HISS gives vacancy-ordered double perovskite HfCs2Cl6 a theoretical minimum direct energy gap of 6.343 eV. When HfCs2Cl6 (Fm-3m) is measured, the optical gap is 5.6 eV (powder, photoluminescence excitation maximum of the intrinsic 375 nm emission).
DFT-HSE06 gives ScGeNO2 (Imma, orthorhombic) a theoretical minimum direct energy gap of 2.526 eV and a hole effective mass (harmonic mean over directions) of 0.715 m_0.
vdW-DF3-opt1 gives BSF (P21/m) a theoretical minimum direct energy gap of 3.066 eV.
DFT (LDA) gives In3AlN4 (Pm-3m, cubic) a theoretical minimum direct energy gap of 1.717 eV.